We ran HSE06 on Ag8Ta3Nb4AsO24 in I4/mmm and found that its volume is 12.1 A^3/atom.
When TiTaOs2 in Fm-3m is calculated with r2SCAN, the volume is 15.3 A^3/atom.
We ran HSE06 on MgGeO3 in Pbca and found that its volume is 11.3 A^3/atom. When MgGeO3 (C2/c) is measured, the volume is 10.88 Å³/atom (293 K, diffraction).
We ran HSE06 on G-type praseodymium disilicate and found that its volume is 14.1 A^3/atom. Experiment gives it a volume of 13.87 Å³/atom (diffraction).
We ran r2SCAN on Cu2GeTeS2 in Cc and found that its volume is 20.8 A^3/atom.
We ran r2SCAN+rVV10 on NaTbCdTe3 in Cmcm and found that its volume is 31.5 A^3/atom.
When NbPdTe5 in Pnma is calculated with r2SCAN+rVV10, the volume is 27.6 A^3/atom.
When LiPd3 in Pm-3m is calculated with r2SCAN, the volume is 14.2 A^3/atom.
When ErAgGe in P-62m is calculated with r2SCAN, the volume is 20.1 A^3/atom. As measured, it has a volume of 20.03 Å³/atom (diffraction).
When ScIn3S6 in I41/amd is calculated with r2SCAN, the volume is 23.7 A^3/atom.
When La2Pt2In in P4/mbm is calculated with r2SCAN, the volume is 24.8 A^3/atom.
We ran r2SCAN on NpRh3Zn2 in P-3m1 and found that its volume is 15.4 A^3/atom.
When ZrSi2O6 in C2/c is calculated with r2SCAN+rVV10, the volume is 12.7 A^3/atom.
We ran HSE06 on Ag12HgS6 in R-3 and found that its volume is 21.7 A^3/atom.
We ran HSE06 on alpha-zinc metaphosphate and found that its volume is 11.6 A^3/atom. Measurements on ZnP2O6 (C2/c) find a volume of 11.31 Å³/atom (diffraction).
When Cu4Ge in I4/m is calculated with r2SCAN, the volume is 12.1 A^3/atom.
When Ca3RhGa3 in C2/m is calculated with r2SCAN, the volume is 23.4 A^3/atom.
When lanthanum copper oxyselenide in P4/nmm is calculated with r2SCAN, the volume is 18.1 A^3/atom. In the lab, LaCuOSe (P4/nmm) shows a volume of 18.19 Å³/atom (diffraction).
When Mo7CS16 in Cm is calculated with r2SCAN+D4, the volume is 18.1 A^3/atom.
We ran r2SCAN+rVV10 on rubidium lead triiodide in Pnma and found that its volume is 42.3 A^3/atom.
We ran r2SCAN on Hf2NiAsP in P63/mmc and found that its volume is 16.2 A^3/atom.
We ran r2SCAN on silicon monoselenide in Pmna and found that its volume is 27.9 A^3/atom.
We ran r2SCANh on Lu15ScO16Se8 in Cm and found that its volume is 16.1 A^3/atom.
We ran r2SCAN on MgNiO2 in P4/mmm and found that its volume is 9.1 A^3/atom.
When Sc5As4Te in Immm is calculated with r2SCAN, the volume is 21.5 A^3/atom.
We ran r2SCAN+rVV10 on Cs3CdTe3 in C2/m and found that its volume is 43.9 A^3/atom.
We ran r2SCAN+rVV10 on CuInTeS in Cc and found that its volume is 25.0 A^3/atom.
We ran r2SCAN on BaNiO2 in Cmcm and found that its volume is 15.7 A^3/atom. As measured, it has a volume of 15.66 Å³/atom (diffraction).
We ran r2SCAN on Zr2VRe3 in P63/mmc and found that its volume is 17.1 A^3/atom.
We ran r2SCAN on CaGe3O4 in P-62c and found that its volume is 14.6 A^3/atom.
We ran r2SCAN on NiRh2Te2 in Ibam and found that its volume is 17.4 A^3/atom.
We ran r2SCAN on LiNbO3-type zinc metatitanate in R3c and found that its volume is 10.3 A^3/atom.